{"compound": "trigonal Mg1 S3 Zn2", "space_group": "P3m1", "method": "PET-OMAD-S (machine-learned potential)", "formation energy [eV per atom]": -1.0}
{"compound": "Pt2Fe7", "space_group": "P-31m", "method": "PET-OMat-S (machine-learned potential)", "formation energy [eV per atom]": 0.0}
{"compound": "TiSi2C3", "space_group": "P3m1", "method": "GGA-PBEsol", "formation energy [eV per atom]": -0.1}
{"compound": "trigonal C1 Ge4 Si1", "space_group": "P3m1", "method": "LDA", "formation energy [eV per atom]": 0.4}
{"compound": "tetragonal K3 Na1 S2", "space_group": "P-4m2", "method": "HSE06", "formation energy [eV per atom]": -1.1}
{"compound": "trigonal As2 B2 Ga1 N1", "space_group": "P3m1", "method": "PBEsol+D4+SOC", "formation energy [eV per atom]": -0.2}
{"compound": "orthorhombic Al2 Cu1 Ir1", "space_group": "Cmme", "method": "vdW-DF3-opt1", "formation energy [eV per atom]": -0.7}
{"compound": "SrSiN2", "space_group": "Cmce", "method": "MACE-MPA-0 (machine-learned potential)", "formation energy [eV per atom]": -1.2}
{"compound": "monoclinic magnesium niobate (MgNb₂O₆)", "space_group": "P2₁/c", "method": "AM05", "remark": "doubtful: it includes the strain energy of another functional's geometry", "formation energy [eV per atom]": -2.6, "observed": "MgNb2O6 (Pbcn): formation enthalpy -2576 kJ/mol (powder, DSC heat of reaction of MgO with Nb2O5)"}
{"compound": "cubic Co3 Pt1 Si8", "space_group": "Pm-3m", "method": "r²SCAN", "formation energy [eV per atom]": -0.4}
{"compound": "tetragonal Au4 Ta1", "space_group": "I4/m", "method": "GGA-PBEsol", "formation energy [eV per atom]": 0.0}
{"compound": "trigonal Al2 As1 Sb1", "space_group": "P3m1", "method": "WC", "remark": "doubtful: it includes the strain energy of another functional's geometry", "formation energy [eV per atom]": -0.3}